DFT results

Formula	Symmetry	System	experiment	Method	Remark	Result
face-centered cubic Ru	-	at 4 gigapascals	Ru (P63/mmc) at ambient pressure: bulk modulus = 320.8 GPa (298 K, isothermal)	EAM (force field)	-	compression modulus 164 GPa
TiMnO2Br2	Pmm2	(001)-plane biaxial strain: -1%	-	rev-vdW-DF2	-	net magnetic moment μ 0.83 Bohr magnetons per atom
platinum iridium germanide (PtIrGe2)	Pmc21	-	-	DFT-PBEsol	-	theoretical band gap 0.00 eV
alpha-MoSi2	I4/mmm	at 3 GPa	-	DFT-PBE	-	electronic density of states near the Fermi level (within about 0.2 eV) 0.084 states/eV per atom
hafnium tin oxide (HfSnO4)	Cmmm	-	-	DFT-PBE	-	lowest zone-centre optic mode frequency (negative when imaginary) 117.2 cm⁻¹; average ε∞ 4.526; n_avg (long-wavelength limit, mean over directions) 2.127
titanium tantalum niobium silicide (Ti2TaNbSi8)	Cm	under uniaxial strain of +1% in the [001] direction	-	PET-MAD-S 1.6 (machine-learned potential)	-	volume 14.4 A^3/atom
Sr2HfZrO6	P4/mmm	-	-	DFT-PBE	-	theoretical direct band gap 3.726 eV
TiBaSe2H2	Pmm2	-	-	PET-OMat-S (machine-learned potential)	without LO-TO splitting	highest-frequency Γ mode without LO–TO splitting 1390 cm⁻¹
Mo5HfCN5	P3m1	-2.25% biaxial strain in (0001), no Poisson relaxation	-	DFT-PBE	-	average nearest-neighbor distance 2.161 angstrom; distance from molybdenum to the closest atom in its first coordination shell 2.149 angstrom; first-shell Mo bond distance (max.) 2.188 angstrom
2H-ZnS	-	-	volume = 19.81 Å³/atom (diffraction)	PET-MAD-S 1.6 (machine-learned potential)	-	volume 19.6 A^3/atom
Mn2Ir5GeP2	Pbam	-	-	DFT-PBE	-	maximum spin magnetic moment on a single atom 3.860 μB
Ge2InSbTe5	P3m1	under uniaxial strain of +0.5% in the [11-20] direction	unstrained Ge2InSbTe5 (trigonal, P-3m1): density = 6.4356 g/cm³ (X-ray density from lattice parameters)	rev-vdW-DF2	-	unit-cell parameter a 4.243 angstrom; lattice parameter c 17.19 angstrom; calculated density 6.298 g/cc; average nearest-neighbor distance 2.932 angstrom; distance from indium to the closest atom in its first coordination shell 2.931 angstrom; first-shell In bond distance (max.) 3.137 angstrom
NbMnCoAl intermetallic	F-43m	-	-	PW91	-	volume 13.1 A^3/atom
lithium gallium germanide (LiGaGe)	P63mc	(0001)-plane biaxial strain: +2%	-	AM05	doubtful	electronic density of states near the Fermi level (within about 0.2 eV) 0.103 states/eV per atom
ordered Cd0.5Zn0.5Te	P3m1	(0001)-plane biaxial strain: +1.6%	-	DFT-PBEsol	-	εzz (z normal to the (0001) plane) -1.005 %
FeB2N3	R32	(0001)-plane biaxial strain: -0.8%	-	rev-vdW-DF2	-	net magnetic moment μ 0.17 Bohr magnetons per atom